Simulation summary

1. HfTi₄ZrN₆ in P4/mmm, #123: DFT-PBEsol volume 10 Å³/atom
2. MgSc₂GeO₆ in R3̄, #148: PET-OMat-S (machine-learned potential) volume 11 Å³/atom
3. MgAu₂O₄ in I4₁/a, #88: DFT-PBEsol volume 12 Å³/atom
4. AuCu3 in Pmm2: DFT (LDA) volume 13 Å³/atom [observed: AuCu3 (Pm-3m): volume 13.08 Å³/atom (diffraction)]
5. Hf₄VRu in P4/mmm, #123: DFT-r2SCAN (remark: not the ground state) volume 19 Å³/atom
6. BaYAu₂ in P4/mmm, #123: HSE12s+SOC volume 27 Å³/atom
7. ordered In₀.₆Ga₀.₄As₀.₂P₀.₈ in Imm2, #44: DFT-PBEsol volume 24 Å³/atom
8. Ti₂Ru₃Al in P4/mmm, #123: AM05 volume 14 Å³/atom
9. calcium monotelluride in P6₃/mmc, #194, at 1.5 GPa, started as NiAs type: DFT-PBEsol volume 31 Å³/atom [observed: CaTe (Fm-3m) at ambient pressure: volume 31.93 Å³/atom (diffraction)]
10. TaPtGa in P6₃/mmc, #194: DFT-r2SCAN volume 16 Å³/atom
11. Mn3CoNi2 in P4/mmm: PET-OMat-S (machine-learned potential) volume 12 Å³/atom
12. ordered Si₀.₅Sn₀.₁₂₅Ge₀.₃₇₅ in P1, #1: HSEsol volume 22 Å³/atom
13. Al₄GeHfO₁₀ in Amm2, #38, at 5 GPa: DFT-r2SCAN volume 10 Å³/atom
14. orthorhombic mercury monoxide: r2SCAN+D3(BJ) (remark: doubtful: two programs disagree under rev-vdW-DF2) volume 16 Å³/atom [observed: volume 16.07 Å³/atom (diffraction)]
15. Ti₂Nb₄NiRu₅ in I4/mmm, #139: PET-OMat-S (machine-learned potential) volume 15 Å³/atom
16. TiTaMoRu in P4mm: DFT-r2SCAN volume 16 Å³/atom